Calculated properties

DFT (LDA) gives Al3PN2 [Cmc21] a calculated band gap of 2.42 eV. GFN1-xTB (tight binding) gives Ge3Si [P-4m2] (+1.5% [100] uniaxial strain, lateral dimensions fixed) a calculated band gap of 0.17 eV. HSE06@PBE predicts that GeN4Si2 [Cc] ((010)-plane biaxial strain: +1%) has a calculated band gap of 4.42 eV. HSE06@PBE predicts that Mg3S2Se [P-3m1] (+1% biaxial strain in the (11-20) plane) has a calculated band gap of 2.91 eV. DFT (LDA) predicts that PdGe [P63/mmc] has a calculated band gap of 0.00 eV. DFT-PBE gives a nanosheet of GeSe (uniaxial Δa/a0 = +2.25% at fixed transverse dimensions, with a the shortest lattice vector) a calculated band gap of 1.19 eV. DFT-r2SCAN predicts that half-Heusler BiPdY [F-43m] (under uniaxial strain of +2% in the [110] direction) (remark: doubtful: so small a gap may close between the k-points) has a calculated band gap of 0.04 eV. When unstrained BiPdY (F-43m) is measured, the band gap is 0.1 eV (4.6 K, scanning tunnelling spectroscopy). PBE0@PBE gives PdBr2 [C2/c] (+3.6% shear strain between [001] and [010]) a calculated band gap of 2.44 eV. DFT-PBEsol gives MnP-type PtGe [Pnma] (-3.6% biaxial strain in the (001) plane) a calculated band gap of 0.00 eV. As measured, unstrained PtGe (Pnma) has a band gap of 0 eV (a metal, no gap). revPBE gives AuFe2Ga [P4/mmm] (keeping the Re2AuGa lattice) a calculated band gap of 0.00 eV. GW (G0W0@PBE) gives Sn2ZrTiO6 [P4mm] (on the lattice of Pb2ZrTiO6) a calculated band gap of 2.21 eV. DFT-HSE06 predicts that bismuthinite (Bi2S3) (under biaxial strain of +2.4% in the (001) plane, other dimensions fixed) has a calculated band gap of 2.03 eV. In the lab, unstrained Bi2S3 (orthorhombic, Pnma) shows a band gap of 1.3 eV. DFT-PBEsol predicts that AsGa3P2 [P3m1] (keeping the In3P2As lattice) has a calculated band gap of 0.00 eV. DFT (LDA) predicts that Hf5S9Se [P3m1] has a calculated band gap of 0.30 eV. DFT (LDA) predicts that Cd6Se5Te [Cm] (+1.5% biaxial strain in the (010) plane) has a calculated band gap of 0.00 eV. DFT (LDA) predicts that Al6P5As [Cm] has a calculated band gap of 1.36 eV. GW (G0W0@LDA) predicts that Cl3K2Na [P-3m1] ((0001)-plane biaxial strain: -1.5%) has a calculated band gap of 8.09 eV. DFT-PBEsol gives Al2AsIn2Sb3 [R3m] a calculated band gap of 0.00 eV. GW (G0W0@PBE) predicts that cubic perovskite O3SrTi has a calculated band gap of 3.37 eV. In the lab, it shows a band gap of 3.2 eV (298 K). GW (G0W0@PBE) gives CdI2-type Se2Sn (under biaxial strain of +2% in the (0001) plane, other dimensions fixed) a calculated band gap of 0.67 eV. Measurements on unstrained Se2Sn (CdI2 type (C6), P-3m1) find a band gap of 1.0 eV (indirect). PBE+D4 gives AuGaSSe [R3m] a calculated band gap of 0.00 eV. PBE0 predicts that As2In3Sb [P3m1] (remark: doubtful: differences from other cells or methods may come from unequal k-meshes, smearings or other settings) has a calculated band gap of 0.64 eV. DFT-HSE06 predicts that Mg3NH3 [Pm-3m] has a calculated band gap of 4.39 eV. r2SCAN+D3(BJ) predicts that H2LiN [P-42_1m] has a calculated band gap of 4.49 eV.